Simulation summary

PBEsol run on Mg5AgSn4 (P4/mmm) finished: lowest optical phonon at the zone centre (negative if imaginary) = 26.23 cm⁻¹
optB88-vdW run on NbZn2Ga (P4/mmm), Zn_Nb[0] center, 32-atom cell, from the pure elements (remark: doubtful: it includes the strain energy of another functional's geometry) finished: formation energy = 2.2 eV
r2SCAN+rVV10 run on SiGe (P-4m2), Sb_Ge center (next to 4 Si), 1 in 32 (remark: doubtful: it includes the strain energy of another functional's geometry) finished: substitution energy = 1.0 eV
PBEsol run on V6Nb (R-3) finished: volume = 14 Å³ per atom
r²SCAN run on TiPdSi (P-62m) finished: density of states within about 0.2 eV of the Fermi level = 0.518 states/eV per atom
PBEsol run on YZr2Pd9 (P4/mmm), v_Pd[0] center (site 2 of 4), 24-atom cell, from the pure elements finished: formation energy = 2.4 eV
r2SCAN+D3(BJ)-ATM run on Zr2Sn4S5ClSe6 (Pm), close pair finished: interaction energy of the pair (negative for attraction) = 0.066 eV
PET-MAD-S 1.6 (machine-learned potential) run on BaSc2Pt2 (I4/mmm), neutral Sc-on-Pt antisite, 25-atom cell, from the pure elements finished: formation energy = 4.0 eV
LDA (VWN) run on InGa2AlO6 (C2/c), (110) face, 13.0 Å film finished: calculated smallest direct gap = 2.002 eV
PBEsol+DMFT run on B3 BeS, Ru_Be center, 1 in 27 finished: largest lasting moment of a d shell in the paramagnet = 1.494 μB, largest instantaneous moment of a d shell = 1.888 μB
r2SCAN+D3(BJ) run on Hf5C4N (C2/m), Zr_Hf center (site 1 of 3), 1 in 15 finished: density of states within about 0.4 eV of the Fermi level = 0.141 states/eV per atom
rVV10 run on Sn2Mo2S5Se3 (Cm), ultrathin sheet, 2 layers finished: cleavage energy = 0.4 J/m²
r2SCAN+D3(BJ) run on Sc4TeSe3Cl4 (Fmm2) finished: formation energy = -2.1 eV per atom
HISS run on monoclinic Ba2BiTaO6 finished: calculated widest gap near the Fermi level = 4.043 eV, calculated gap between filled and empty levels = 4.043 eV [observed: Ba2BiTaO6 (R-3): band gap = 3.2 eV (film, 40 nm, optical absorption)]
r²SCAN run on Sr4Ca4SiGe3 (I4mm) finished: formation energy = -0.6 eV per atom
MACE-MPA-0 (machine-learned potential) run on Pd2CoNi3Sn8 (P1) finished: formation energy = -0.3 eV per atom
PBEsol run on MnAl5 (P6322), (10-10) surface, 4.1 Å film finished: density of states within about 0.2 eV of the Fermi level = 0.618 states/eV per atom, spin polarisation near the Fermi level = -34.81 %, largest spin moment on one atom = 2.418 μB
PBEsol run on BeCdSe2 (Pmn21) (remark: without LO-TO splitting) finished: highest zone-center phonon frequency = 517 cm⁻¹
HSE06 run on Cs2OsO2F4 (C2/m) (remark: doubtful) finished: calculated widest gap near the Fermi level = 3.162 eV
HSE06 run on BaPtZn (P63/mmc) finished: calculated band gap = 0.0 eV
HSE06+D3 run on Bi2SSe2 (R3m), ultrathin sheet, 1 layer (remark: doubtful) finished: ionization potential = 6.8 eV
HSE06 run on InAlPSb (R3m) finished: calculated gap between filled and empty levels = 0.166 eV
r2SCAN+SOC run on In4HgSeTe2 (P2/m), Ga_Hg center, 1 in 4 finished: substitution energy = 0.3 eV
LDA run on galena (PbS) (Fm-3m) (remark: doubtful: it includes the strain energy of another functional's geometry) finished: formation energy = -0.6 eV per atom [observed: formation enthalpy = -100.4 kJ/mol (298 K)]